Computed values

compound; space group; functional; volume [Å³/atom]; lab value
ordered NiAlGe₀.₅Si₀.₅; Pnma; r²SCAN; 14.1; -
lutetium pyrosilicate; P-31m; r2SCAN0; 14.6; Lu2Si2O7 (C2/m): volume 12.51 Å³/atom (293 K, diffraction)
ordered MgTe₀.₇₅Se₀.₂₅; P-4m2; r2SCAN+rVV10; 31.4; -
BeAl2O4; Pnma; HSE06; 8.1; volume 8.14 Å³/atom (diffraction)
CaSn2Te3; P-3m1; r2SCAN+rVV10; 32.2; -
BaTi₄V₆O₂₄; R-3; r2SCAN+U; 15.2; -
BaAu₂S₂; I4₁/amd; r2SCAN+rVV10; 26.3; volume 26.10 Å³/atom (293 K, diffraction)
Na₃W₂O₇; P4₂/mnm; r2SCAN+rVV10; 12.0; -
Nb7Si2N10; P63/mmc; r²SCAN; 10.8; -
Sr₃Zn₃Sb₄; I-43d; r²SCAN; 26.8; -
AlBP₂; I-42d; HSE06; 15.6; -
Sn₃Ta₄O₁₃; R3; r²SCAN; 14.9; -
LiMgSb; P4/nmm; r2SCAN+rVV10; 24.1; -
Ta₂O₃F₃; Pm-3m; r²SCAN; 15.4; -
Ba₂BiCdO₆; R-3; r2SCAN+rVV10; 15.2; -
MgAlO(BO₃); C2/m; r²SCAN; 9.3; MgAlO(BO3) (Pnma): volume 8.66 Å³/atom (diffraction)
ordered CdSnAs₀.₅P₁.₅; C2; r2SCAN+rVV10; 25.9; -
ordered CuIn₀.₅Al₀.₅Se₁.₅S₀.₅; P1; r²SCAN; 22.1; -
KTlTa₂O₆; Fm-3m; r²SCAN; 13.0; -
GdSbSiO₆; P312; r²SCAN; 11.8; -
TaNb2O6; P42/mnm; r²SCAN; 11.9; -
Cs₃WSbTe₃; Pnma; r2SCAN+rVV10; 44.9; -
BaCu₂O₄; Fmmm; r2SCAN+rVV10; 15.3; -
ScSbO₄; P2₁2₁2; r²SCAN; 11.6; -